{"compound": "tetragonal AlBN₂", "space_group": "P4̄m2", "system": "pressurized to 10 GPa", "method": "B1WC", "calculated smallest valence-to-conduction band gap at the same k-point [eV]": 4.316}
{"compound": "monoclinic CsH₂N", "space_group": "Cm", "system": "under biaxial strain of +2% in the (100) plane, other dimensions fixed", "method": "DD-PBE0", "calculated smallest valence-to-conduction band gap at the same k-point [eV]": 4.911}
{"compound": "trigonal ordered Mg₀.₇₅Zn₀.₂₅O", "space_group": "P3m1", "method": "PBEsol+D3", "calculated smallest valence-to-conduction band gap at the same k-point [eV]": 2.022}
{"compound": "monoclinic Mo₃SSe₄Te", "space_group": "Cm", "system": "(100) in-plane biaxial strain of -3.6%", "method": "HSE06+D3(BJ)", "calculated smallest valence-to-conduction band gap at the same k-point [eV]": 1.830}
{"compound": "scheelite-type LuVO4", "space_group": "I41/a", "system": "-0.5% biaxial strain in the (110) plane", "method": "DFT-HSE06", "calculated smallest valence-to-conduction band gap at the same k-point [eV]": 4.146, "experiment": "unstrained LuVO4 (I41/amd): band gap = 3.79 eV (normal-incidence reflectance maximum)"}
{"compound": "orthorhombic CsGaHg₂Se₄", "space_group": "I222", "method": "DFT-HSE06", "calculated smallest valence-to-conduction band gap at the same k-point [eV]": 2.378}
{"compound": "tetragonal HfO₄V₂", "space_group": "I4₁/amd", "method": "HSE03", "calculated smallest valence-to-conduction band gap at the same k-point [eV]": 3.187, "maximum site-projected spin moment [Bohr magnetons]": 2.241}
{"compound": "Zn2Cd2STe3", "space_group": "C2", "method": "r2SCAN0", "calculated smallest valence-to-conduction band gap at the same k-point [eV]": 2.620}
{"compound": "tetragonal ordered LiMg₀.₅Zn₀.₅As", "space_group": "P4̄m2", "method": "DFT-r2SCAN", "calculated smallest valence-to-conduction band gap at the same k-point [eV]": 1.593}
{"compound": "tetragonal Al₄GaN₂P₃", "space_group": "I4̄m2", "system": "(001) in-plane biaxial strain of +0.8%", "method": "DFT-HSE06", "calculated smallest valence-to-conduction band gap at the same k-point [eV]": 0.677, "elastic strain energy [meV atom⁻¹]": 1.082, "mean in-plane stress (negative in compression) [GPa]": 1.366}
{"compound": "rhombohedral Ag₃FrRb₂Sb₂", "space_group": "R3̄m", "method": "DFT-HSE06", "calculated smallest valence-to-conduction band gap at the same k-point [eV]": 1.795}
{"compound": "tetragonal GaIn₂P₃", "space_group": "I4̄m2", "system": "pressurized to 4 GPa", "method": "DFT (LDA)", "calculated smallest valence-to-conduction band gap at the same k-point [eV]": 1.032}
{"compound": "monoclinic BeCdS₄Zn₂", "space_group": "Cm", "method": "DD-RSH-CAM", "calculated smallest valence-to-conduction band gap at the same k-point [eV]": 3.808}
{"compound": "tetragonal Al₂Se₄Sr", "space_group": "I422", "system": "with the lattice vectors of CaAl₂Se₄", "method": "DFT-r2SCAN", "calculated smallest valence-to-conduction band gap at the same k-point [eV]": 3.743}
{"compound": "ZnTlAs3O6", "space_group": "R3", "method": "OFR2", "calculated smallest valence-to-conduction band gap at the same k-point [eV]": 2.921}
{"compound": "tetragonal Na₅PS", "space_group": "P4/mmm", "method": "GW (G0W0@r2SCAN)", "calculated smallest valence-to-conduction band gap at the same k-point [eV]": 2.033}